Calculated properties

| Compound | Space group | System | Method | Remark | Result | observed |
|---|---|---|---|---|---|---|
| BaMgThTiO6 | Pc | - | DFT-r2SCAN | - | atomic volume 12.7 Å3/atom | - |
| indium aluminum nitride In2AlN3 | Cmc21 | - | r2SCANh | without LO-TO splitting | top zone-centre optical mode 706 cm⁻¹ | - |
| gallium nitride (GaN) | P63mc | - | HSE06, on the structure from r2SCAN | - | high-frequency dielectric constant (HSE06) 4.10 | GaN (hexagonal, P63mc): electronic permittivity = 5.35 (298 K) |
| ordered Mg0.5Hg0.25Cd0.25Se | I-42m | - | r2SCAN+rVV10 | - | lattice thermal conductivity along the a axis at 300 K from the Boltzmann transport equation with r2SCAN 2.21 W/(m K); lattice thermal conductivity along the b axis at 300 K (BTE, r2SCAN) 2.21 W/(m K); r2SCAN BTE lattice thermal conductivity along c at 300 K 1.28 W/(m K); MFP below which phonons contribute 50% of κ_lat at 300 K (r²SCAN, BTE) 14.8 nm; lattice contribution to the thermal conductivity at 300 K (directional average, single isotope per element, r2SCAN + BTE) 1.93 W/(m K); fractional four-phonon contribution to the inverse lifetime of heat-carrying phonons at 300 K from Boltzmann transport theory at the r2SCAN level 27.1 % | - |
| lutetium cobalt telluride LuCoTe | F-43m | temperature: 300, bands: hse06, carriers: holes, doping: 19 | r2SCAN's bands fitted to HSE06's (with spin-orbit coupling) | - | Eg used (HSE06+SOC) 1.19 eV | - |
| Si2B2O7 | Pmn21 | (010) surface | DFT-r2SCAN | - | ionisation energy 8.38 eV | - |
| terbium cobalt boride TbCo3B2 | P6/mmm | - | r2SCAN+rVV10 | 4f moments left out | highest magnetic moment on any atom 0.61 μ_B; saturation magnetisation μ_0M_s 0.00 T; modulus of the electron spin polarization P(EF) 0.00 %; E(lowest non-FM order) − E(FM) -16 meV per magnetic atom | ordered moment = 5.4 μB (for Tb, neutron scattering), saturation moment per atom = 1.15 μB |
| lithium gallium silicide LiGa6Si | R-3m | (01-15) surface | DFT-r2SCAN | - | surface energy σ 0.96 J m⁻² | - |
| LiThRh2 | P4/mmm | spin-orbit: if heavy | the Boltzmann equation for a metal (r2SCAN, scaled by Ziman's formula, with PBEsol's spin-orbit correction) | - | Ziman resistivity ρe-ph at T = 77 K (r²SCAN plus SOC correction, if any) 2.59 uOhm cm | - |
| ordered Mg0.5Zn0.5S | P-4m2 | temperature: 300 | Boltzmann equation in r2SCAN | - | orientationally averaged κ_lat at 300 K from r2SCAN 17.6 W/(m K); lattice thermal conductivity along the least conductive direction at 300 K (BTE, r2SCAN) 15.01 W/(m K); lattice thermal conductivity anisotropy ratio κ_max/κ_min at 300 K (BTE, r2SCAN) 1.25; mean relative phonon linewidth at 300 K (BTE, r2SCAN) 0.96 %; coherence fraction κC/(κP + κC) at 300 K from r2SCAN BTE calculations 0.52 % | - |
| platinum digermanide (PtGe2) | Pnnm | - | DFT-r2SCAN | - | theoretical density 10.64 g/cm^3; energy relative to competing phases 16 meV atom⁻¹; atomisation energy per atom 4.80 eV/atom; total DOS at the Fermi energy 0.34 per eV per atom | - |
| Ba2Ni2Cu | P-3m1 | spin-orbit: if heavy | r2SCAN with the coupling to phonons | - | Sommerfeld coefficient γ (r2SCAN, SOC-corrected where applicable) 7.88 mJ/(mol K²) | - |